{"formula": "Ca2ZnO3", "sg": "P-3m1", "xc": "AK13", "ε_∞ (isotropic average)": 3.760, "mean long-wavelength refractive index": 1.939, "signed birefringence (n_ε − n_ω)": -0.038}
{"formula": "TiSnS4", "sg": "I-4", "xc": "DFT-PBEsol", "remark": "doubtful", "ε_∞ (isotropic average)": 7.330, "mean long-wavelength refractive index": 2.708}
{"formula": "BaSr5S2Se4", "sg": "C2/m", "xc": "DFT-r2SCAN", "ε_∞ (isotropic average)": 4.585, "mean long-wavelength refractive index": 2.141}
{"formula": "zinc blende beryllium selenide", "sg": "F4̄3m", "case": "-0.5% (001) biaxial strain", "xc": "DFT (LDA)", "ε_∞ (isotropic average)": 6.124, "mean long-wavelength refractive index": 2.475, "signed birefringence (n_ε − n_ω)": 0.008, "measured": "unstrained BeSe (F-43m): electronic permittivity = 6.1"}
{"formula": "CsNaAuBi", "sg": "Ama2", "xc": "DFT-r2SCAN", "remark": "doubtful", "ε_∞ (isotropic average)": 9.690, "mean long-wavelength refractive index": 3.113}
{"formula": "CsNa₂SbSeS₃", "sg": "Cm", "xc": "SOGGA11", "ε_∞ (isotropic average)": 3.528, "mean long-wavelength refractive index": 1.878}
{"formula": "RbMgAuSe₂", "sg": "Cmme", "case": "in the unit cell of RbMgAuTe₂", "xc": "DFT-PBEsol", "ε_∞ (isotropic average)": 4.661, "mean long-wavelength refractive index": 2.159}
{"formula": "Rb₂NaInI₄", "sg": "P2/m", "case": "-0.75% (100) biaxial strain", "xc": "r²SCAN+D3(BJ)-ATM", "ε_∞ (isotropic average)": 3.415, "mean long-wavelength refractive index": 1.848}